DFT results

| crystal | space group | method | remark | result | experiment |
|---|---|---|---|---|---|
| CsNaSe | P4/nmm, #129 | r2SCAN+rVV10 | - | shear modulus 10 GPa; Young's modulus 26 GPa | - |
| Ag3Al2Te4I | I-4m2, #119 | a fit to the RPA's screening (on r2SCAN's bands) | - | inverse range of the screening 1.16 Å⁻¹ | - |
| BaTaWO6 | F-43m, #216 | DFT-r2SCAN | - | volume 14 Å³/atom | - |
| Ca2SiB2O7 | C2/c, #15 | DFT-r2SCAN | - | energy of formation -3.0 eV/atom | - |
| HfInB | P-6m2 | DFT-r2SCAN | - | bulk modulus 127 GPa | - |
| LaCrN3 | C2/c | DFT-r2SCAN | - | density 5.21 g/cm³; energy above competing phases 156 meV/atom; cohesive energy 5.32 eV/atom | - |
| LaPtSi | Imm2, #44 | DFT-r2SCAN | - | net moment 0.0 μB/atom | - |
| Mn3As2 | Pmc2_1, #26 | DFT-r2SCAN | - | net moment 0.0 μB/atom | Mn3As2 (C2/m): saturation moment per atom 0.1938 μB (magnetometry) |
| K2Be5P4 | Cm | DFT-r2SCAN | - | volume 20 Å³/atom | - |
| thallium monofluoride (TlF) | Fm-3m, #225 | r2SCAN+rVV10 | - | energy of formation -1.8 eV/atom | formation enthalpy -326 kJ/mol, or -1.69 eV/atom (NaCl type) |
| LiTlAlF6 | P-31c, #163 | DFT-r2SCAN | - | density 5.20 g/cm³; energy above competing phases 83 meV/atom; cohesive energy 4.42 eV/atom | - |
| CrF2 | I41/a | r2SCAN+U+rVV10 | - | largest atomic moment 3.05 μB; magnetisation 0.00 T; lead of parallel spins over the best other order -6 meV per magnetic atom | CrF2 (monoclinic distorted rutile, P21/c): ordered moment 3.6 μB (for Cr, neutron powder diffraction) |
| La2BrCl2 | C2/m, #12 | r2SCAN+rVV10 | - | volume 31 Å³/atom | - |
| LiTlMgTe2 | P4_2/mmc, #131 | DFT-HSE06 | - | calculated least direct gap 2.65 eV | - |
| K3Li2Be6F17 | R-3, #148 | r2SCAN+rVV10 | - | density 2.28 g/cm³; energy above competing phases 57 meV/atom; cohesive energy 4.95 eV/atom | - |
| ZnCrMoS4 | Imm2 | DFT-r2SCAN | - | largest atomic moment 2.77 μB; magnetisation 0.00 T; lead of parallel spins over the best other order -106 meV per magnetic atom | - |
| Lu7Cr5O18 | P2_1/m, #11 | r2SCAN+U | the magnetic order is undecided | net moment 0.0 μB/atom | - |
| 6H-BaFeO3 | - | r2SCAN+U | - | density 6.24 g/cm³; energy above competing phases 21 meV/atom; states at Fermi level 0.21 per eV per atom | BaFeO3 (perovskite type): density 6.303 g/cm³ (X-ray cell volume) |
| CsMn2PSe | I4mm, #107 | r2SCAN+rVV10 | - | energy of formation -0.9 eV/atom | - |
| NaGdSe2 | R-3m, #166 | DFT-PBE | - | net moment 0.0 μB/atom | - |
| cubic perovskite RbMgF3 | Pm-3m | PET-MAD corrected by r2SCAN | - | heat of fusion per mass 466 kJ/kg; size of the change of volume on melting 38.9 % | - |
| SrCdHf2O6 | R3, #146 | G0W0 from r2SCAN (with r2SCAN's spin-orbit coupling added) | - | calculated least direct gap by G0W0 with spin-orbit coupling 4.84 eV; calculated excess of the least direct gap over the band gap by G0W0 with spin-orbit coupling 0.07 eV | - |
| NiMn2P3O9F3 | Cmc2_1, #36 | r2SCAN+rVV10 | - | largest atomic moment 4.12 μB; magnetisation 0.00 T; lead of parallel spins over the best other order -7 meV per magnetic atom | - |
| ScCuSi | P-62m, #189 | the RPA on formation and cohesion (on PBEsol's orbitals) | - | cohesive energy by the RPA 4.39 eV per atom; formation energy by the RPA -0.66 eV per atom | - |
| rubidium chlorate (RbClO3) | I-43m, #217 | DFT-PBE | - | net moment 0.0 μB/atom | - |
| spinel CaY2S4 | - | DFT-HSE06 | - | calculated band gap 3.5 eV | - |
| MgTi3Ru2Pt2 | P4/nmm, #129 | DFT-PBE | - | energy of formation -0.7 eV/atom | - |
| Bi2O3 | Pnma | DFT-HSE06 | - | calculated band gap 3.7 eV | Bi2O3 (phase not stated): band gap 2.8 eV (n-type) |
| Li3AsSe4 | P-43m, #215 | DFT-HSE06 | - | calculated least direct gap 1.17 eV | - |
| TlSrF4 | P4/mmm, #123 | DFT-PBE | - | volume 17 Å³/atom | - |
| Re3As7 | Im-3m, #229 | DFT-PBE | - | energy of formation -0.1 eV/atom | formation enthalpy -95.395 kJ/mol (single crystal, 298.15 K) |
| La3V4O12 | Pmmm | DFT-PBE | - | bulk modulus 187 GPa | - |